DFT results

Q: What does DFT (PBE) give for Be1 F6 Pd1 (R-3, #148) (ε_biax = -1.2% in the (0001) plane)?
A: The hole mass (harmonic mean over directions) is 3.208 m_e, the energy relative to the unstrained cell is 1.352 meV/atom and the mean in-plane stress, positive in tension is -1.048 GPa.

Q: What does HSE06@PBE give for a freestanding sheet of Ga1 In1 Se2?
A: The calculated band gap is 2.07 eV.

Q: What does optB86b-vdW+U give for Ag1 Ga1 O2 (P4/mmm, #123)?
A: The volume is 12.8 Å³/atom.
As measured, Ag1 Ga1 O2 (Pna21) has a volume of 13.59 Å³/atom (293 K, diffraction).

Task: estimate the DFT (PBEsol) result for Cu2 In1 O4 Sc1 (P2/m, #10) (-1.5% axial strain in the [100] direction).
Answer: energy relative to the unstrained cell 1.383 meV/atom and uniaxial stress, positive in tension -2.031 GPa

Task: estimate the AM05 result for B2 MgAu (Pm-3m) (at 10 GPa).
Answer: calculated band gap 0.00 eV

Q: What does HSEsol give for Al1 N4 Sc3 (Cmmm, #65) (ε_biax = +1.6% in the (001) plane)?
A: The calculated smallest direct gap is 1.258 eV.

Q: What does PBE+D3 give for Mg1 O2 Zn1 (R-3m, #166)?
A: The energy relative to the Pm structure is -58.36 meV/atom.

Q: What does PET-OMat-S+D3(BJ) (machine-learned potential) give for Ga1 In2 Sb3 (P3m1, #156) (remark: without LO-TO splitting)?
A: The highest zone-center phonon is 203 cm-1.

Task: estimate the GFN1-xTB (tight binding) result for Co3 Pt1 Si4 (R3, #146).
Answer: volume 12.6 Å³/atom

Q: What does PET-OMat-S (machine-learned potential) give for Co3Ni2Si10 (C2/m)?
A: The bulk modulus is 152 GPa.

Q: What does DFT-LDA give for AlB2-type TaB2 (+1.5% biaxial strain in (0001), no Poisson relaxation) (remark: without LO-TO splitting)?
A: The highest zone-center phonon is 780 cm-1.

Q: What does r2SCAN meta-GGA give for Ba3 O9 Sn1 Ti2 (Cmm2, #35)?
A: The volume is 13.4 Å³/atom.

Task: estimate the r2SCAN meta-GGA result for NiSn4 (Ccce).
Answer: formation energy -0.02 eV/atom

Q: What does GFN1-xTB (tight binding) give for Nb1 Se8 W3 (Imm2, #44) (ε_biax = -2% in the (010) plane)?
A: The calculated band gap is 0.00 eV.

Q: What does DFT (PBEsol) give for cubic Rb2Se?
A: The volume is 41.7 Å³/atom.
In experiments on it, the volume is 42.97 Å³/atom (diffraction).

Task: estimate the DFT (PBE) result for TlAlTi2S6 (Pmm2) (remark: doubtful: it relaxed to a cell whose proportions differ from the given one's by over 8%).
Answer: electron effective mass 1.19 m_e